First-principles data

Calculations on the barium palladium oxide BaPdO₃ [P6₃mc] (-1.2% uniaxial strain along [11-20]) with r²SCAN yield a cell length a of 5.720 angstrom, a c-axis length of 5.331 angstrom, a calculated density of 6.466 g/cm3, an average nearest-neighbor distance of 2.162 angstrom, a shortest O–neighbor distance in the first coordination shell of 2.006 angstrom and a largest O–ligand distance in the first coordination shell of 2.022 angstrom.

Calculations on SrBeSbH [P3m1] (-1.5% uniaxial strain along [0001]) with HSE yield a cell length a of 4.233 angstrom, a c-axis length of 4.845 angstrom, a calculated density of 4.846 g/cm3, an average nearest-neighbor distance of 1.978 angstrom, a shortest Sr–neighbor distance in the first coordination shell of 2.489 angstrom and a largest Sr–ligand distance in the first coordination shell of 2.489 angstrom.

Calculations on the potassium barium phosphide KBaP [F4̄3m] with r²SCAN yield a cell length a of 7.636 angstrom, a calculated density of 3.094 g/cm3 and an average nearest-neighbor distance of 3.307 angstrom.

With r²SCAN, we obtain for ordered PtI₀.₅Br₁.₅ [P1] a cell length a of 6.349 angstrom, a lattice constant b of 6.740 angstrom, a c-axis length of 8.774 angstrom, a calculated density of 6.851 g/cm3, an average nearest-neighbor distance of 2.472 angstrom and a shortest I–neighbor distance in the first coordination shell of 2.569 angstrom.

With GGA-PBEsol, we obtain for the cadmium sulfide CdS [P6₃mc] (at 6 GPa) a cell length a of 4.010 angstrom, a c-axis length of 52.35 angstrom, a calculated density of 5.267 g/cm3, an average nearest-neighbor distance of 2.455 angstrom, a shortest S–neighbor distance in the first coordination shell of 2.454 angstrom and a largest S–ligand distance in the first coordination shell of 2.455 angstrom. In experiments on CdS (hexagonal, P63mc) at ambient pressure, the density is 4.82 g/cm³ (298 K).

With r²SCAN, we obtain for the scandium indium hafnium selenide Sc₃In₃HfSe₈ [R3̄m] a cell length a of 7.760 angstrom, a c-axis length of 23.06 angstrom, a calculated density of 5.341 g/cm3 and an average nearest-neighbor distance of 2.800 angstrom.

With r²SCAN, we obtain for CrB-type VB [Cmcm] a cell length a of 3.030 angstrom, a lattice constant b of 8.005 angstrom, a c-axis length of 2.957 angstrom, a calculated density of 5.718 g/cm3, an average nearest-neighbor distance of 2.005 angstrom and a shortest distance between vanadium and a neighbouring atom of 2.224 angstrom. Measurements on it find a = 3.059, b = 8.046, c = 2.971 Å (polycrystal, X-ray diffraction, on the paper's own axes) and a density of 5.6 g/cm³.

With r²SCAN, we obtain for the cesium zinc iodide CsZnI₃ [Cmc2₁] (at 3 GPa) a cell length a of 8.191 angstrom, a lattice constant b of 13.62 angstrom, a c-axis length of 6.627 angstrom, a calculated density of 5.204 g/cm3, an average nearest-neighbor distance of 2.812 angstrom and a shortest Zn–neighbor distance in the first coordination shell of 2.555 angstrom.

Calculations on the Y-Zn-Al-Ga compound Y₆Zn₃AlGa₂ [Immm] (+2.4% uniaxial strain along [001]) with r²SCAN yield a cell length a of 5.048 angstrom, a lattice constant b of 7.077 angstrom, a c-axis length of 15.52 angstrom, a calculated density of 5.368 g/cm3, an average nearest-neighbor distance of 3.077 angstrom and a shortest Zn–neighbor distance in the first coordination shell of 3.068 angstrom.

Calculations on GeSbTe₃ [R3̄] with rVV10 yield a cell length a of 7.436 angstrom, a c-axis length of 21.11 angstrom, a calculated density of 5.690 g/cm3 and an average nearest-neighbor distance of 2.721 angstrom.

Calculations on the Al-Zn compound AlZn₃ [R3̄m] (-3% biaxial strain in the (0001) plane) with r²SCAN yield a cell length a of 5.416 angstrom, a c-axis length of 7.008 angstrom, a calculated density of 6.243 g/cm3, an average nearest-neighbor distance of 2.708 angstrom, a shortest Zn–neighbor distance in the first coordination shell of 2.708 angstrom and a largest Zn–ligand distance in the first coordination shell of 2.811 angstrom.

With r²SCAN, we obtain for the Pd-Au-In compound PdAuIn₂ [P4/mmm] (at 10 GPa) a cell length a of 3.255 angstrom, a c-axis length of 6.545 angstrom, a calculated density of 12.76 g/cm3 and an average nearest-neighbor distance of 2.803 angstrom.

With r²SCAN, we obtain for Mg3IrAu2 [P4/mmm] a cell length a of 3.135 angstrom, a c-axis length of 10.09 angstrom, a calculated density of 11.04 g/cm3 and an average nearest-neighbor distance of 2.756 angstrom.

Calculations on Hg4Se3S [Amm2] (at 3 GPa) with r²SCAN yield a cell length a of 4.335 angstrom, a lattice constant b of 10.35 angstrom, a c-axis length of 10.13 angstrom, a calculated density of 7.827 g/cm3, an average nearest-neighbor distance of 2.555 angstrom and a shortest S–neighbor distance in the first coordination shell of 2.491 angstrom.

With r²SCAN, we obtain for Cu2SiS3 [Cmc21] a cell length a of 10.91 angstrom, a lattice constant b of 6.352 angstrom, a c-axis length of 6.042 angstrom, a calculated density of 3.987 g/cm3, an average nearest-neighbor distance of 2.172 angstrom and a shortest Cu–neighbor distance in the first coordination shell of 2.268 angstrom. Experiment gives it a = 3.684, c = 6.004 Å (high-temperature form, 298 K, on the paper's own axes) and a density of 3.81 g/cm³ (high-temperature form).

Calculations on the Rh-Cu compound Rh₅Cu [P4/mmm] (at 8 GPa) with r²SCAN yield a cell length a of 2.666 angstrom, a c-axis length of 10.99 angstrom, a calculated density of 12.29 g/cm3, an average nearest-neighbor distance of 2.613 angstrom, a shortest Cu–neighbor distance in the first coordination shell of 2.581 angstrom and a largest Cu–ligand distance in the first coordination shell of 2.666 angstrom.